First-principles data

At the WC level, In2 O3 (space group C2/m, #12) shows a volume of 13.4 A^3/atom. In the lab, In2 O3 (R-3c) shows a volume of 12.61 Å³/atom (diffraction). At the DFT (PBEsol) level, Ba1 Ge2 O5 (space group P-1, #2) shows a volume of 12.4 A^3/atom. At the DFT (PBEsol) level, ordered NiGe0.5Si0.5 (space group P21, #4) (-1.2% (001) biaxial strain) shows a volume of 11.9 A^3/atom. At the PET-OMAD-S (machine-learned potential) level, BeO (space group F-43m) shows a volume of 6.9 A^3/atom. In the lab, BeO (P63mc) shows a volume of 6.90 Å³/atom (diffraction). According to PET-OMat-S (machine-learned potential), Al7 N8 Y1 (space group P4/mmm, #123) has a volume of 9.5 A^3/atom. At the DFT (r2SCAN) level, O2 Ti1 (space group Fd-3m, #227) shows a volume of 12.2 A^3/atom. When O2 Ti1 (P42/mnm) is measured, the volume is 10.41 Å³/atom (diffraction). According to DFT (PBEsol), Ga1 P1 (space group R-3m, #166) has a volume of 20.2 A^3/atom. As measured, Ga1 P1 (F-43m) has a volume of 20.24 Å³/atom (diffraction). According to PBE+D3(BJ), AlB5N6 (space group R32) has a volume of 9.5 A^3/atom. At the SevenNet-l3i5 (machine-learned potential) level, Pt2 Si3 (space group P-3m1, #164) shows a volume of 15.9 A^3/atom. At the PET-OMAD-S (machine-learned potential) level, As1 Cd2 P3 Sn2 (space group Fmm2, #42) shows a volume of 25.7 A^3/atom. According to PET-MAD-S 1.6 (machine-learned potential), Hf2ZrCN2 (space group I4/mmm) (-2.4% biaxial strain in the (001) plane) has a volume of 11.7 A^3/atom. According to r2SCAN+D3(BJ), F12 Ga1 Rb4 V1 (space group P-3m1, #164) (-1.5% axial strain in the [0001] direction) has a volume of 15.8 A^3/atom. At the DFT (PBE) level, C1 Cr2 Mo1 N3 Ta1 (space group P3m1, #156) shows a volume of 9.4 A^3/atom. At the DFT (r2SCAN) level, Cd1 Mg2 Te5 Zn2 (space group Imm2, #44) (+1.5% (010) biaxial strain) shows a volume of 32.5 A^3/atom. At the PET-OMAD-S (machine-learned potential) level, Nb1 Si4 W1 (space group C2/m, #12) shows a volume of 13.9 A^3/atom. At the PET-OMat-S (machine-learned potential) level, Au4 Sc1 Y3 (space group Im-3m, #229) shows a volume of 22.5 A^3/atom. At the DFT (LDA) level, Ga3AlAs4 (space group P3m1) shows a volume of 22.2 A^3/atom. At the PBE+U level, O9 Pb1 Sr3 Ti2 (space group P4/mmm, #123) shows a volume of 13.6 A^3/atom. At the MACE-MPA-0 (machine-learned potential) level, C2 Ge1 Re4 Si1 Y2 (space group Amm2, #38) (-2.4% (001) biaxial strain) shows a volume of 15.6 A^3/atom. According to DFT (PBEsol), In1 N3 Sc1 Y1 (space group C2/m, #12) (ordered C2/m structure with 71% unlike-atom pairs) has a volume of 12.8 A^3/atom. At the DFT (r2SCAN) level, Ge1 Ni1 Si1 Ti1 (space group Pmn21, #31) shows a volume of 13.6 A^3/atom. According to DFT (PBEsol), face-centered cubic Ir has a volume of 14.0 A^3/atom. In experiments on it, the volume is 14.15 Å³/atom (diffraction). At the r2SCAN+rVV10 level, Mo1 S3 Ta1 Te1 (space group P3m1, #156) shows a volume of 20.5 A^3/atom. At the PET-OMat-S (machine-learned potential) level, ZrSiCSn (space group Pmm2) shows a volume of 18.8 A^3/atom. According to SevenNet-l3i5 (machine-learned potential), Ba2 O6 Pb1 Sn1 (space group P4/mmm, #123) has a volume of 15.6 A^3/atom. According to PET-OMat-S (machine-learned potential), Al1 Cr1 Mo1 (space group I4mm, #107) has a volume of 14.1 A^3/atom. According to r2SCAN+D3(BJ)-ATM, ordered Sn1.5Ge1.5N4 (space group Imm2, #44) has a volume of 11.5 A^3/atom. According to DFT (PBEsol), hcp Cu (+2% (0001) biaxial strain) has a volume of 11.6 A^3/atom. In the lab, unstrained Cu (Fm-3m) shows a volume of 11.60 Å³/atom (diffraction). At the DFT (r2SCAN) level, Si8 Ta3 Ti1 (space group C222, #21) (-2.4% axial strain in the [010] direction) shows a volume of 14.3 A^3/atom. According to DFT (PBEsol), TiVSiGe (space group Pm) (-0.8% biaxial strain in the (010) plane) has a volume of 14.0 A^3/atom. According to DFT (PBEsol), GaAlN2 (space group P3m1) has a volume of 10.9 A^3/atom. At the DFT (PBEsol) level, Ga1 Sb2 Y1 (space group C2221, #20) shows a volume of 24.6 A^3/atom.